First-principles data

At the PBE level, Ge2 Mn1 Re1 Tb1 in Imma shows a formation energy of -0.39 eV/atom. At the LDA level, CoFe in C2/c shows a net magnetic moment of 2.25 μB/atom. Experiment gives Fe0.5Co0.5 (Pm-3m) a saturation moment per atom of 2.42 μB (magnetization). At the PBEsol level, Ge1 Si1 in Ama2 shows a volume of 21.4 Å³/atom. At the PW91 level, CaCl2-type CaBr₂ in Pnnm shows a formation energy of -2.30 eV/atom. Measurements on it find a formation enthalpy of -682.8 kJ/mol.